DFT results

Ti3Si3S2O2 (C2) | GGA-PBE | formation enthalpy -1.04 eV/atom
Ru₃Mo (P6₃/mmc, #194), under biaxial strain of +3% in the (0001) plane | SevenNet-l3i5 (machine-learned potential) | strain energy E_s 28.88 meV per atom | average of the two in-plane principal stresses (tension taken as positive) 9.691 GPa
Ga₂BAs₃ (Imm2, #44), under biaxial strain of -2% in the (010) plane | DFT-LDA | min. optical phonon freq. at Γ (imag. as negative) 76.92 cm^-1
ordered Sr₀.₅Ca₀.₅RuO₃ (I4̄2m, #121) | r²SCAN | magnetization M 0.40 μ_B/atom
ordered In₀.₈Ga₀.₂P₀.₆As₀.₄ (R3m, #160) | PBE+D3 (remark: doubtful) | G_VRH 28.34 GPa | modulus of elasticity (Hill average) 73.24 GPa | elastic stiffness constant C11 99.44 GPa | elastic stiffness constant C12 41.64 GPa | elastic stiffness constant C13 32.59 GPa | elastic stiffness constant C33 115.8 GPa
LaRbS₂ (R3̄m, #166), under biaxial strain of +1% in the (0001) plane | PET-OMat-S (machine-learned potential) (remark: without LO-TO splitting) | top zone-centre optical mode 230 cm^-1
GeSi₂O₆ (C222, #21), +1% [001] uniaxial strain | GGA-PBEsol | theoretical electronic band gap 4.56 eV
copper | GGA-PBEsol | K_0 172 GPa [experiment: bulk modulus = 137.8 GPa]
ordered Sn₀.₅Ge₀.₅O₂ (P4̄2₁m, #113) | GLLB-SC | electron band mass 0.23 m₀
AsTaO₄ (Cmmm, #65) | GW (G₀W₀@PBE) | theoretical lowest direct bandgap 2.157 eV
SnVS₄ (P3̄m1, #164) | r²SCAN (remark: doubtful: it includes the strain energy of another functional's geometry) | formation enthalpy -0.68 eV/atom
CuPt-ordered Ga₀.₅Al₀.₅As (R3m, #160), -1.5% [11̄00] uniaxial strain | PBE+D3(BJ) | strain energy E_s 1.757 meV per atom | tension-positive uniaxial stress -1.640 GPa
niobium nitride (I4₁md, #109), under biaxial strain of +1% in the (100) plane | PET-OMat-S (machine-learned potential) | strain energy E_s 4.507 meV per atom | average of the two in-plane principal stresses (tension taken as positive) 6.439 GPa
zirconium germanate (Cmmm, #65) | GGA-PBE | theoretical lowest direct bandgap 1.298 eV
Mg2SnSiN4 (I-4), at 4 GPa | PET-OMat-S+D3(BJ) (machine-learned potential) | average volume per atom 11.9 A^3/atom
Re3B (Cmcm), +2% uniaxial strain along [010] | PET-OMat-S (machine-learned potential) | average volume per atom 12.7 A^3/atom [experiment: unstrained Re3B (Cmcm): volume = 12.21 Å³/atom (diffraction)]
VTiHf₂O₈ (P2, #3), [010] axis strained by +2.4%, remaining dimensions unchanged | GGA-PBEsol | largest local magnetic moment (spin contribution) 0.943 Bohr magnetons | strain energy E_s 6.169 meV per atom | tension-positive uniaxial stress 6.871 GPa
gallium telluride (R3m, #160) | PBEsol+D3(BJ) (remark: doubtful: it includes the strain energy of another functional's geometry) | energy relative to the P63mc phase -2.20 meV per atom
InAlSb2 (F-43m) | TPSS | theoretical lowest direct bandgap 0.702 eV
CrBaCsO₃ (Cmce, #64) | PBE+U | formation enthalpy -2.23 eV/atom
Zn2SSe (P3m1), -3% biaxial strain in the (0001) plane | Stillinger-Weber (force field) | strain energy E_s 19.03 meV per atom | average of the two in-plane principal stresses (tension taken as positive) -5.300 GPa
Fe₃Mo₃N (Fd3̄m, #227), -3% [110] uniaxial strain | GGA-PBE (remark: not the ground state; doubtful) | average volume per atom 11.8 A^3/atom
GeSSe (P3m1, #156) | rVV10 | elastic stiffness constant C44 8.51 GPa
LaFeNi4 (P-6m2), +1.2% biaxial strain in the (11-20) plane | GGA-PBEsol | DOS near E_F (about ±0.2 eV) 1.027 states/eV per atom | degree of spin polarisation around E_F -58.84 % | largest local magnetic moment (spin contribution) 2.539 Bohr magnetons | strain energy E_s 2.948 meV per atom | average of the two in-plane principal stresses (tension taken as positive) 2.902 GPa [experiment: unstrained LaFeNi4 (alloy, P6/mmm): ordered moment = 2.11 μB (for Fe, 20 K, neutron powder diffraction)]